Simulation summary

DFT (PBE) gives trigonal NaPSeTe (P3m1) (at 3 GPa) a volume per atom of 29.4 Å³ per atom.
DFT (PBEsol) gives rhombohedral ordered Hg0.5Zn0.5S0.5Se0.5 (R3m) (uniaxial strain ε = -1.2% along [0001]) a cell length a of 4.050 Å, a c of 20.04 Å, a crystal density of 6.598 g cm⁻³, a mean distance to the closest neighbouring atom of 2.439 Å, a minimum first-shell distance around Se of 2.423 Å and a longest Se–neighbour distance in the first coordination sphere of 2.606 Å.
DFT-LDA predicts that tetragonal ordered Mg0.5Zn0.5Li3 (P4/mmm) (remark: doubtful: it includes the strain energy of another functional's geometry) has a formation energy per atom of -0.05 eV atom⁻¹.
r2SCAN meta-GGA predicts that orthorhombic ordered Ga0.25Al0.75N (Pmm2) has a volume per atom of 10.1 Å³ per atom.
TASK gives rhombohedral ordered MgSn0.5Ge0.5O3 (R3) (remark: doubtful) a hole conductivity effective mass (directional harmonic mean) of 2.580 m₀.
MACE-MPA-0 (machine-learned potential) gives orthorhombic Li2GeO3 (Cmc21) a volume per atom of 11.1 Å³ per atom. Experimentally, it has a volume of 10.66 Å³/atom (diffraction).
r2SCAN meta-GGA gives tetragonal CO2 (P42/mnm) a formation energy per atom of 0.13 eV atom⁻¹.
SevenNet-l3i5 (machine-learned potential) predicts that hexagonal TiCu (P63/mmc) has a C11 of 105.0 GPa, a C12 of 121.9 GPa, a C13 of 83.52 GPa, a C33 of 160.8 GPa and a C44 of 32.93 GPa.
PET-OMat-S (machine-learned potential) predicts that cubic MoRuSi (F-43m) (in the MoCoSi lattice) (remark: without LO-TO splitting) has a top zone-centre optical mode of 386 1/cm.
DFT (PBEsol) predicts that hexagonal ZrN (P63/mmc) has a density of states at the Fermi level of 0.355 states/eV per atom.
MACE-MPA-0 (machine-learned potential) predicts that tetragonal ordered PbHf0.5Zr0.5O3 (P4/mmm) has a wavenumber of the lowest-lying optical phonon at the Brillouin zone centre (negative if imaginary) of -149.0 1/cm.
DFT (PBE) gives cubic K2BiNbO6 (Fm-3m) a CBM effective mass of 0.25 m₀.
DFT-LDA predicts that trigonal AgInO2 (P3m1) has a crystal density of 6.858 g cm⁻³, a mean distance to the closest neighbouring atom of 2.079 Å, a cell length a of 3.464 Å, a c of 5.934 Å and an In-site bond length averaged over the 4 nearest neighbours of 2.084 Å.
DFT (PBE) gives trigonal ordered Ga0.5Al0.5N (P3m1) (ε_biax = -2.4% in the (0001) plane, all other strains zero) a wavenumber of the lowest-lying optical phonon at the Brillouin zone centre (negative if imaginary) of 176.4 1/cm.
PET-OMat-S (machine-learned potential) predicts that tetragonal NaGe5 (P-421m) has a C44 of 21.75 GPa, a polycrystalline Poisson's ratio ν (Hill average) of 0.250, a polycrystalline longitudinal sound velocity of 4.103 km s⁻¹, a polycrystalline transverse sound velocity of 2.368 km s⁻¹ and a θ_D from elastic constants of 280.8 K.
r2SCAN meta-GGA predicts that ScLuAl2O6 (Pmma) (at 6 GPa) has a calculated lowest direct band-gap energy E_dir of 4.294 eV.